Ti4CN (Pmma, orthorhombic), superlattice with a 2 + 2 repeat
functional: r²SCAN
average volume per atom: 13.0 Å³/atom

RbKO2 (Aem2, orthorhombic), superlattice with a 1 + 1 repeat
functional: mBEEF
average volume per atom: 21.3 Å³/atom

Zr4CN2 (I-4m2)
functional: r²SCAN
average volume per atom: 14.2 Å³/atom

FePtAuCu (I-4m2, tetragonal)
functional: EAM (force field)
average volume per atom: 13.4 Å³/atom

ZrPt2Ga (P63/mmc)
functional: GGA-PBEsol
average volume per atom: 16.9 Å³/atom

Rh4Co2Al3Pt3 (Cmmm), 2 + 2 superlattice
functional: GGA-PBEsol
average volume per atom: 13.3 Å³/atom

La2C2N4BrCl (Pm, monoclinic), superlattice with a 1 + 1 repeat
functional: SevenNet-0 (machine-learned potential)
average volume per atom: 16.8 Å³/atom

Ag2AlGaO4 (R-3m, rhombohedral), superlattice with a 2 + 2 repeat
functional: MACE-MPA-0 (machine-learned potential)
average volume per atom: 12.0 Å³/atom

VSnO4 (Cmmm, orthorhombic), superlattice with a 1 + 1 repeat
functional: r²SCAN
average volume per atom: 10.9 Å³/atom

Y2SnGe (Amm2, orthorhombic), superlattice with a 3 + 3 repeat
functional: HSE
average volume per atom: 25.0 Å³/atom

Ta2RhAuCo2Cd2 (P-4m2), 1 + 1 superlattice
functional: GGA-PBEsol
average volume per atom: 15.2 Å³/atom

Ca6SiGeO2 (P4/mmm, tetragonal), superlattice with a 1 + 1 repeat
functional: r²SCAN
average volume per atom: 20.8 Å³/atom

La2SeSF2 (P4mm, tetragonal), superlattice with a 1 + 1 repeat
functional: SevenNet-l3i5 (machine-learned potential)
average volume per atom: 20.0 Å³/atom

TaNb3Co2Ni2 (I4mm, tetragonal), superlattice with a 1 + 1 repeat
functional: r²SCAN
average volume per atom: 14.2 Å³/atom

rock salt zinc oxide (Fm-3m, cubic)
functional: GGA-PBEsol
average volume per atom: 9.7 Å³/atom
experiment: ZnO (P63mc): volume = 11.80 Å³/atom (diffraction)

HfZrSe2Te2 (P-3m1), 2 + 2 superlattice
functional: r2SCAN+D3(BJ)
average volume per atom: 28.1 Å³/atom